Boltzmann equation in r2SCAN+U gives VMg3O4 (Pm-3m, no. 221) (temperature: 300, grain: 20) (remark: without scattering by spins) a Tr(κ_ph)/3 at 300 K from the phonon Boltzmann equation at the r2SCAN+U level of 44.66 W/(m·K), a lowest directional κ_L at 300 K (r2SCAN+U, phonon BTE) of 44.66 W/(m·K), a lattice thermal conductivity anisotropy κ_max/κ_min at 300 K (r2SCAN+U, BTE) of 1.00 and an average κ_lat (r2SCAN+U, 300 K, grain size 20 nm) of 12.8 W/(m·K).
r2SCAN+rVV10 gives Zn2AsP (Pca2_1, no. 29) a magnetic moment per atom of 0.0 μ_B/atom.
Boltzmann equation in the hybrid HSE06 gives CaScHf4Pt4Cu2Sn5Sb (P3m1) (temperature: 300) a mean relative phonon linewidth at 300 K (HSE06) of 0.6 % and a relative coherence contribution to the lattice thermal conductivity at 300 K (BTE, HSE06) of 2.11 %.
DFT-r2SCAN predicts that half-Heusler PdLuSb has a calculated band-gap energy of 0.2 eV.
DFT-r2SCAN predicts that the (0001) surface of Al7Hf6 (R-3m, no. 166) has a surface formation energy of 1.7 J m-2.
r2SCAN+rVV10 predicts that AlIn4Li2As3Se4 (C2, no. 5) has a calculated density of 4.77 g/cc, an energy above the lowest-energy combination of other phases of 23 meV/atom and a cohesive energy of 3.47 eV atom⁻¹.
r2SCAN+rVV10 gives Rb2NaSbSe2S2 (Fmm2) a compression modulus of 20 GPa.
r2SCAN with the coupling to phonons predicts that Ra6IrPt (R3) has an electronic heat capacity coefficient γ_el (r2SCAN functional) of 15.90 mJ/(mol K²).
DFT-r2SCAN gives CoFeSi2 (P2_1, no. 4) a cell volume per atom of 11 A^3/atom.
DFT-PBEsol gives Zr2CH2 (P-3m1, no. 164) an electrical resistivity of a square nanowire 8 nm wide at 300 K of 31.9 μΩ-cm.
isotropic Eliashberg theory in r2SCAN predicts that Al3Ga (P6_3/mmc, no. 194) (spin-orbit: if heavy) has an isotropic Eliashberg T_c (r2SCAN, SOC-corrected where applicable) of 1.8 K.
DFT-r2SCAN gives Nb2Ti3C3N2 (R-3m, no. 166) a modulus of elasticity in shear of 205 GPa and a modulus of elasticity of 498 GPa. In the lab, Nb2Ti3C3N2 (alloy, Fm-3m) shows a Young's modulus of 480 GPa (sound velocity).
DFT-r2SCAN predicts that VNbB2 (Amm2, no. 38) has a compression modulus of 275 GPa.
DFT-r2SCAN gives cobalt sulfoantimonide (CoSbS) (Pbca, no. 61) (temperature: 300) a lattice thermal conductivity along the c axis at 300 K (BTE, r2SCAN) of 12.69 W/(m·K). In the lab, it shows a thermal conductivity of 7.86 W/(m K) (polycrystal, 98% dense, 300 K, laser flash with DSC heat capacity).
strained cells' levels (r2SCAN, without spin-orbit coupling) gives GaInO3 II (temperature: 300, bands: hse06, carriers: electrons, doping: 19) a CBM deformation potential E_def of 6.9 eV.
r2SCAN+rVV10 predicts that the (0001) surface of LiSr6CoTa4O18 (P-3) (no spin) has a surface formation energy of 0.9 J m-2.
DFT-r2SCAN gives chalcopyrite magnesium germanium diarsenide a compression modulus of 60 GPa.
DFT-r2SCAN predicts that Nb2N3 (Pnma, no. 62) has a calculated density of 7.57 g/cc, an energy above the lowest-energy combination of other phases of 13 meV/atom, a cohesive energy of 6.57 eV atom⁻¹ and an electronic DOS g(E_F) of 0.24 per eV per atom.
DFT-r2SCAN gives BeTi3B5 (P-62m, no. 189) (spin-orbit: if heavy) a ρ(300 K) for 8 nm × 8 nm wire (r2SCAN, SOC-corrected where applicable) of 20.5 μΩ-cm.
DFT-r2SCAN gives magnesium molybdate (MgMoO4) (P-1, no. 2) a ΔH_f of -2.5 eV atom⁻¹. Experiment gives MgMoO4 (C2/m) a formation enthalpy of -341.2 kcal/mol (298 K, EMF).
DFT-r2SCAN predicts that Y3Co2B2N3 (I4/mmm) has a product λ⟨ω²⟩ of EPC constant and mean square phonon frequency in r2SCAN, with any SOC correction of 215 meV² and a logarithmic average phonon frequency ω_log of 34.1 meV.
DFT-r2SCAN gives the (111) surface of VCsN2 (Fd-3m, no. 227) an ionization energy of 2.5 eV.
r2SCAN+rVV10 predicts that the (11-23) surface of Tl3SbS3 (R3m) has a surface formation energy of 0.3 J m-2.
isotropic Eliashberg theory in r2SCAN predicts that InMgLa6 (Fm-3m, no. 225) (spin-orbit: if heavy) has a superconducting T_c within the isotropic approximation to Eliashberg theory of 8.6 K.